- Na2InGaS4 (space group Amm2): r2SCAN meta-GGA (remark: doubtful) directionally averaged hole effective mass (harmonic mean) 1.678 mₑ
- tetragonal TiHg (space group P4/nmm): AM05 (remark: doubtful: it includes the strain energy of another functional's geometry) heat of formation -0.20 eV/atom
- orthorhombic Bi2S3 (bismuth(III) sulfide) (space group Pccn), ε_biax = +2.4% in the (001) plane, all other strains zero: DFT (PBEsol) calculated bandgap 1.38 eV; vs lab value: unstrained Bi2S3 (phase not stated): band gap = 1.3 eV (direct, approximate)
- orthorhombic In2Te3 (diindium tritelluride) (space group Cmc21), ε_biax = +1% in the (001) plane, all other strains zero: PBEsol+D3 calculated bandgap 0.22 eV; vs lab value: unstrained In2Te3 (F-43m): band gap = 1.04 eV (298 K, indirect)
- trigonal Sc6Sn2N (space group P-3m1): BEEF-vdW heat of formation -0.80 eV/atom
- rhombohedral RuPtGe2Si2 (space group R-3m): WC (remark: doubtful: it includes the strain energy of another functional's geometry) heat of formation -0.29 eV/atom
- tetragonal Mn3CoPd2 (space group P4/mmm): WC magnetization M 2.24 μ_B/atom
- AlB2-type chromium diboride: SCAN cell volume per atom 7.8 Å³/atom; vs lab value: volume = 7.82 Å³/atom (diffraction)
- hexagonal CsCdSb (space group P63mc): PBEsol+D3(BJ) (remark: doubtful: the gap is so narrow that the bands may be crossed or inverted) calculated minimum direct band gap 0.030 eV
- orthorhombic WCoPt6 (space group Fmmm): DFT (PBEsol) heat of formation -0.17 eV/atom
- tetragonal Sr2MgAg4Ga3 (space group P-4m2): r2SCAN meta-GGA cell volume per atom 22.4 Å³/atom
- tetragonal Ca2Ni2O5 (space group P4/mmm), +3.6% biaxial strain parallel to (110): DFT (PBEsol) density of electronic states g(E) within roughly 0.2 eV on either side of the Fermi level 0.577 states/eV per atom, strain energy 23.02 meV atom⁻¹, direction-averaged in-plane stress σ_ip (positive for tension) 8.986 GPa
- Cs2ScBr5 (space group P4/mmm), on the lattice of Cs2ScCl5: r2SCAN meta-GGA second-order elastic constant C33 80.90 GPa, second-order elastic constant C44 11.11 GPa, Hill-averaged Poisson ratio 0.302, speed of sound (longitudinal, polycrystalline) 3.053 km s⁻¹, polycrystalline shear wave velocity 1.624 km s⁻¹, Θ_D (elastic) 164.5 K
- orthorhombic MnFeCo2Ni4 (space group Pmm2), -1.5% biaxial strain parallel to (001): r2SCAN meta-GGA largest Mn–ligand distance in the first coordination shell 2.576 Å, ε_⊥ (normal to the (001) plane) 2.710 %
- tetragonal CaTaN2 (space group I41/amd): optB86b-vdW density of electronic states g(E) within roughly 0.2 eV on either side of the Fermi level 0.314 states/eV per atom
- cooperite (platinum monosulfide), +1.5% biaxial strain parallel to (001): GFN1-xTB (tight binding) (remark: doubtful: it relaxed to a cell whose proportions differ from the given one's by over 8%; without LO-TO splitting) highest-frequency Γ mode without LO–TO splitting 375 cm⁻¹
- orthorhombic Zr4CN (space group Cmmm): MN12-SX density of electronic states g(E) within roughly 0.2 eV on either side of the Fermi level 0.421 states/eV per atom
- cubic Hf6ScGaN (space group F-43m): PET-OMat-S (machine-learned potential) cell volume per atom 19.5 Å³/atom
- orthorhombic W5CoRu5Pt (space group Imm2), at the lattice parameters of Nb5CoRu5Pt: DFT (PBEsol) magnetization M 0.10 μ_B/atom
- rhombohedral SnGe12Si (space group R3m): PET-OMAD-S (machine-learned potential) bulk elastic modulus 61 GPa
- tetragonal Pt6NiBi (space group P4/mmm): OFR2 magnetization M 0.19 μ_B/atom
- rhombohedral VPt2S6 (space group R-3), spins antiparallel between neighbouring (0001) planes: HISS (remark: doubtful: the run may have ended in a false, metastable or unconverged electronic or spin state) magnetization M 0.00 μ_B/atom
- monoclinic SnTa2Te5Se (space group Cm): r2SCAN+rVV10 cell volume per atom 28.5 Å³/atom
- tetragonal Ga3Al2As5 (space group I-4m2): MS2 calculated minimum direct band gap 1.451 eV; vs lab value: Al0.40Ga0.60As (alloy, F-43m): band gap = 1.92 eV (film, 296 K, band-edge photoluminescence peak energy, composition by AES)
- trigonal SrHfTeO6 (space group P312), at the lattice parameters of SrPtTeO6: r2SCAN0 calculated minimum direct band gap 6.545 eV
- FeP2S4 (space group C2/m): RPA@PBEsol (remark: doubtful: it includes the strain energy of another functional's geometry) heat of formation -0.06 eV/atom
- NbWNi2Rh2 (space group Imm2): HSEsol density of electronic states g(E) within roughly 0.2 eV on either side of the Fermi level 0.792 states/eV per atom
- rhombohedral SrLa2SnO6 (space group R3), +1% biaxial strain parallel to (0001): HSE06 hybrid DFT ε_⊥ (normal to the (0001) plane) -1.185 %
- tetragonal CO2 (carbon dioxide) (space group P42/mnm), relaxed from P41212: HSE06+D3 calculated bandgap 8.33 eV
- monoclinic TiMnO4 (space group P21/c): DFT (PBEsol) cell volume per atom 9.7 Å³/atom
- trigonal HgMg5Se4Te2 (space group P3m1): DFT (PBEsol) cell volume per atom 28.8 Å³/atom
- CoNi2Zn (space group P4/mmm): MS1 heat of formation -0.10 eV/atom